Ag2ZnSnS4 (space group I-42m), +1.5% biaxial strain in the (110) plane, other dimensions held by HSE06@PBE -> calculated smallest direct gap 1.162 eV
Mg₂PH (space group No. 187), at p = 6 GPa by DFT-HSE06 -> calculated smallest direct gap 3.980 eV
lithium bismuth niobium oxide Li₂BiNbO₆ (space group No. 148) by revPBE -> calculated smallest direct gap 1.775 eV
SnSi₂Ge₃ (space group No. 44), uniaxial [010] strain of -2% by DFT-PBEsol -> calculated smallest direct gap 0.492 eV
strontium zirconium hafnium oxide Sr₃Zr₂HfO₉ (space group No. 123) by HSE06@PBE -> calculated smallest direct gap 5.633 eV
yttrium aluminum nitride Y₃AlN₄ (space group No. 215) by HSE06@PBE -> calculated smallest direct gap 1.785 eV
ordered H₂Mg₀.₅Zn₀.₅O₂ (space group No. 12) by PBEsol+D3(BJ) -> calculated smallest direct gap 3.229 eV
BiSb₃Se₄Te₂ (space group No. 6) by HSE06@PBE -> calculated smallest direct gap 0.589 eV
HfSiC₂ (space group No. 160) by WC -> calculated smallest direct gap 1.206 eV
Ge₂SnMgO₄ (space group No. 99), at p = 3 GPa by HSE06@PBE -> calculated smallest direct gap 2.751 eV
magnesium gallium indium oxide MgGaInO₄ (space group No. 74) by DFT-PBEsol -> calculated smallest direct gap 2.189 eV
Pb3ZrTi2O9 (space group P4mm), +1.5% biaxial strain in the (001) plane by B3LYP -> calculated smallest direct gap 4.144 eV
ordered W₀.₅Mo₀.₅SSe (space group No. 187), under biaxial strain of -1.5% in the (0001) plane by GFN1-xTB (tight binding) (remark: doubtful: it relaxed to a cell whose proportions differ from the given one's by over 8%) -> calculated smallest direct gap 0.684 eV [experimental value: W0.5Mo0.5SSe (alloy, P63/mmc): optical gap = 1.74 eV (nanostructure, UV-Vis absorbance)]
ordered Mg₀.₇₅Zn₀.₂₅O (space group No. 166) by optB88-vdW -> calculated smallest direct gap 3.287 eV
rubidium titanium fluoride Rb₃TiF₇ (space group No. 127) by PBE+D2 -> calculated smallest direct gap 3.136 eV
ordered GaTe₀.₅Se₀.₅ (space group No. 160) by rSCAN -> calculated smallest direct gap 0.881 eV [experimental value: GaTe0.5Se0.5 (alloy, monoclinic, C2/m): band gap = 1.8 eV (nanostructure, photoluminescence)]
ordered Hf₀.₂₅Ti₀.₇₅O₂ (space group No. 21), at p = 16 GPa by GFN1-xTB (tight binding) -> calculated smallest direct gap 1.522 eV
zirconium oxide ZrO₂ (space group No. 137) by GW (G0W0 from LDA) -> calculated smallest direct gap 5.897 eV [experimental value: ZrO2 (tetragonal, P42/nmc): smallest direct gap = 5.87 eV (film, nanostructure, 5 nm layers in Al2O3 nanolaminate, Al2O3 absorption subtracted, optical transmission and reflection)]
Mg₂PBr (space group No. 160), under biaxial strain of -3% in the (11-20) plane by DFT-PBEsol -> calculated smallest direct gap 0.208 eV
Ga₇BP₈ (space group No. 6) by HSE06@PBE -> calculated smallest direct gap 1.773 eV
MgCdF4 (space group Cmmm), +0.5% biaxial strain in the (001) plane by HSE06@PBE -> calculated smallest direct gap 6.500 eV
PbSi₄C₇ (space group No. 174), at p = 1 GPa by PBE+D3(BJ) -> calculated smallest direct gap 0.252 eV
cubic BaZrO3 (space group Pm-3m) by GW (G0W0 from PBE) -> calculated smallest direct gap 4.891 eV [experimental value: smallest direct gap = 4.89 eV (cubic perovskite, UV-visible transmittance)]
ordered Ti₀.₅Hf₀.₅O₂ (space group No. 216), under biaxial strain of -0.5% in the (001) plane by DFT (LDA) -> calculated smallest direct gap 4.070 eV
sodium indium fluoride NaInF₄ (space group No. 166) by PBE0@PBE -> calculated smallest direct gap 7.129 eV
spinel Ga₂MgO₄, under biaxial strain of -2% in the (001) plane by HSE06@PBE -> calculated smallest direct gap 5.042 eV
h-ScN (space group No. 194) by HSEsol -> calculated smallest direct gap 2.193 eV [experimental value: ScN (rock-salt, Fm-3m): smallest direct gap = 2.1 eV]
CuAu-I Ga₀.₅Al₀.₅As, under biaxial strain of -1.5% in the (001) plane by PBEsol+D3 -> calculated smallest direct gap 0.884 eV
strontium silver lead oxide SrAg₄PbO₄ (space group No. 5), under biaxial strain of -1.5% in the (010) plane by DFT-HSE06 -> calculated smallest direct gap 3.026 eV
rock-salt NaCl (space group No. 225) by DFT (LDA) -> calculated smallest direct gap 4.750 eV [experimental value: optical gap = 7.9 eV (lowest absorption peak)]
rock-salt CaSe by GW (G0W0 from PBE) -> calculated smallest direct gap 4.694 eV [experimental value: smallest direct gap = 4.9 eV (at an unstated temperature)]
Si3Ge5 (space group Cm), +1.5% biaxial strain in the (001) plane, other dimensions held by DFT (LDA) (remark: doubtful: the gap is so narrow that the bands may be crossed or inverted) -> calculated smallest direct gap 0.156 eV